{"formula": "InO4ScZn", "sg": "R3m, rhombohedral", "xc": "LDA", "remark": "doubtful: it includes the strain energy of another functional's geometry", "E_f [eV per atom]": -2.45}
{"formula": "C3NTi4", "sg": "R-3m, rhombohedral", "case": "neutral C vacancy (site 1 of 2), 32-atom cell", "xc": "r²SCAN", "mean density of states in a window of roughly ±0.4 eV centred on EF [states/eV per atom]": 0.254}
{"formula": "MoNbSSe3", "sg": "P3m1, trigonal", "case": "neutral Mo-on-Nb antisite, 24-atom cell, from the pure elements", "xc": "PBE", "remark": "doubtful: it includes the strain energy of another functional's geometry", "formation energy E_f [eV]": 0.48}
{"formula": "(100) AlGaS3 surface", "sg": "C2/m, monoclinic", "case": "22.7 Å film", "xc": "RPBE", "remark": "doubtful: it includes the strain energy of another functional's geometry", "E_surf [J/m²]": 0.08}
{"formula": "SiTiN2", "sg": "R-3m", "xc": "PBE", "mean density of states in a window of roughly ±0.2 eV centred on EF [states/eV per atom]": 0.151}
{"formula": "4H-GaSe", "case": "isolated sheet, 1 layer", "experiment": "GaSe (phase not stated): electron affinity = 3.35 eV", "xc": "SCAN", "E_vac − E_CBM [eV]": 3.67}
{"formula": "ordered GaSe0.5S0.5", "sg": "R3m, rhombohedral", "case": "isolated sheet, 3 layers", "xc": "PBE+D3(BJ)", "calculated Eg [eV]": 1.34}
{"formula": "(010) Cu2Pt surface", "sg": "P2_1/m, monoclinic", "case": "4.0 Å film", "xc": "MEAM (force field)", "E_surf [J/m²]": 1.71}
{"formula": "(001) MoSi2-type AlAu2 surface", "case": "8.8 Å film", "xc": "vdW-DF-cx", "mean density of states in a window of roughly ±0.2 eV centred on EF [states/eV per atom]": 0.322}
{"formula": "Se2Te2VZr", "sg": "Pm, monoclinic", "case": "isolated sheet, 2 layers", "xc": "r²SCAN", "mean density of states in a window of roughly ±0.2 eV centred on EF [states/eV per atom]": 0.340, "spin polarization near EF [%]": 49.37, "largest on-site spin moment [μB]": 1.682}
{"formula": "marcasite-type FeP2", "sg": "Pnnm", "xc": "HSEsol", "calculated minimum vertical band gap [eV]": 1.790}
{"formula": "GeN6Si2Zn3", "sg": "P31m, trigonal", "case": "Al-for-Si substitution, 1 in 6", "xc": "SCAN", "remark": "doubtful: the moment doesn't fit the electron count, so bands are partly filled on this k-mesh", "total spin moment per cell [μB]": 0.705, "largest on-site spin moment [μB]": 0.124}
{"formula": "ordered In0.5Ga0.5Se", "sg": "P3m1, trigonal", "xc": "PBEsol+D3", "remark": "doubtful: it includes the strain energy of another functional's geometry", "E_f [eV per atom]": -0.51}
{"formula": "N2W", "sg": "P-6m2, hexagonal", "xc": "RPBE", "stiffness matrix element C44 [GPa]": 222.4, "isotropic Poisson ratio (VRH)": 0.235, "aggregate compressional wave velocity VP [km s⁻¹]": 7.346, "shear sound speed (polycrystalline) [km s⁻¹]": 4.324, "elastic Debye temperature θD [K]": 667.0}
{"formula": "CoNiGe2Si2", "sg": "R3m", "case": "(11-20) surface, 3.9 Å film", "xc": "r²SCAN", "mean density of states in a window of roughly ±0.2 eV centred on EF [states/eV per atom]": 0.450}
{"formula": "PtS4Ti", "sg": "P-3m1, trigonal", "xc": "PBE+D3(BJ)", "length of lattice vector a [angstrom]": 3.477, "c-axis lattice parameter [angstrom]": 10.42}
{"formula": "ordered Mg0.5Zn0.5O", "sg": "I4_1/amd, tetragonal", "case": "neutral Mg vacancy, 32-atom cell", "xc": "PBEsol", "remark": "doubtful: the moment doesn't fit the electron count, so bands are partly filled on this k-mesh", "total spin moment per cell [μB]": 0.999, "largest on-site spin moment [μB]": 0.117}
{"formula": "rutile TiO2", "sg": "P42/mnm", "experiment": "smallest direct gap = 3.2 eV (rutile)", "xc": "r²SCAN", "calculated minimum vertical band gap [eV]": 2.179}
{"formula": "wurtzite BP", "sg": "P63mc", "case": "neutral H interstitial, 72-atom cell, P-rich", "xc": "LDA", "formation energy E_f [eV]": 2.31}
{"formula": "CGe4Sn", "sg": "Cm, monoclinic", "xc": "PBEsol", "mean nearest-neighbour (NN) separation for tin [angstrom]": 2.258}
{"formula": "Sb2SeTe2", "sg": "P2_1/m, monoclinic", "experiment": "Sb2SeTe2 (R-3m): volume = 30.32 Å³/atom (302 K, diffraction)", "xc": "r²SCAN", "volume [Å3/atom]": 32.8}
{"formula": "SeSnTeZn", "sg": "P3m1, trigonal", "case": "Cu-for-Sn substitution (3-fold site), 1 in 8", "xc": "B3LYP", "remark": "doubtful: the step to a band edge, which was taken from another method's bands, may not hold here", "calculated E_LUMO − E_HOMO [eV]": 0.000}
{"formula": "(110) Ta surface", "sg": "Im-3m, cubic", "case": "18.5 Å film", "xc": "PBEsol", "mean nearest-neighbor separation [angstrom]": 2.804, "film thickness measured between the outermost atomic centers [angstrom]": 16.07, "shortest interatomic distance [angstrom]": 2.765}
{"formula": "θ-Al2O3", "sg": "C2/m", "case": "(100) surface, 11.6 Å film", "xc": "PBE", "E_vac − E_VBM [eV]": 6.94}
{"formula": "(110) BiIn surface", "sg": "F-43m, cubic", "case": "4.8 Å film", "xc": "PBE", "calculated minimum vertical band gap [eV]": 1.059}
{"formula": "ordered Ga0.5In0.5Sb", "sg": "Cm, monoclinic", "xc": "PBEsol", "mean density of states in a window of roughly ±0.4 eV centred on EF [states/eV per atom]": 0.409}
{"formula": "(10-10) wurtzite CdTe surface", "case": "12.1 Å film", "xc": "PBE", "mean nearest-neighbor separation [angstrom]": 2.804, "film thickness measured between the outermost atomic centers [angstrom]": 9.946, "shortest interatomic distance [angstrom]": 2.732}
{"formula": "(100) ordered CdS0.6Te0.4 surface", "sg": "I-4m2, tetragonal", "case": "6.6 Å film", "xc": "PBE", "mean nearest-neighbor separation [angstrom]": 2.614, "film thickness measured between the outermost atomic centers [angstrom]": 5.123, "shortest interatomic distance [angstrom]": 2.520}
{"formula": "(001) wolframite-type MgO4W surface", "case": "9.9 Å film", "xc": "PBEsol", "mean nearest-neighbor separation [angstrom]": 1.853, "film thickness measured between the outermost atomic centers [angstrom]": 9.332, "shortest interatomic distance [angstrom]": 1.767}
{"formula": "C2MoSi", "sg": "P3m1, trigonal", "case": "As-for-C substitution (next to 4 Mo), 1 in 16", "xc": "PBEsol", "remark": "doubtful: it includes the strain energy of another functional's geometry", "ΔE_sub [eV]": 0.69}
{"formula": "ordered NiGe0.25Si0.75", "sg": "Pmm2, orthorhombic", "xc": "LDA", "mean density of states in a window of roughly ±0.4 eV centred on EF [states/eV per atom]": 0.317}
{"formula": "As2Nb", "sg": "C2/m, monoclinic", "xc": "HSEsol", "remark": "doubtful: the gap is so narrow that the bands may be crossed or inverted", "calculated minimum vertical band gap [eV]": 0.381}